Computed values

Within r²SCAN, of the electrons alone, at long wavelengths, K2 Pd1 Sb2 (Cmcm, #63) is found to have a birefringence of 0.484 and a refractive index of 3.138. Cl4 I1 Nb1 (C2/c, #15) was studied in r²SCAN, of the electrons alone, where its birefringence equals 0.547 and its refractive index equals 2.205. Within r²SCAN, of the electrons alone, at long wavelengths, CdSiP2 (cadmium silicon phosphide) (I-42d, #122) is found to have a birefringence of 0.050 and a refractive index of 3.098. In the lab, it shows a size of the birefringence of 0.051 (chalcopyrite, at 2066 nm, 300 K) and a refractive index of 3.11 (at 1064 nm, along c, quoted index for the pump beam). B2 O9 S2 (C2, #5) was studied in r²SCAN, of the electrons alone, at long wavelengths, where its birefringence equals 0.037 and its refractive index equals 1.610. Cl1 Na3 S1 (R3c, #161) was studied in r²SCAN, of the electrons alone, at long wavelengths, where its birefringence equals 0.007 and its refractive index equals 1.656. Within r²SCAN, of the electrons alone, at long wavelengths, Na4CdSb2 (R-3m) is found to have a birefringence of 0.592 and a refractive index of 2.474. Within r²SCAN, of the electrons alone, at long wavelengths, Ag2 B1 Ga1 Se4 (I-4, #82) is found to have a birefringence of 0.073 and a refractive index of 2.824. KAgSe (P4/nmm) was studied in r²SCAN, of the electrons alone, at long wavelengths, where its birefringence equals 0.252 and its refractive index equals 2.349.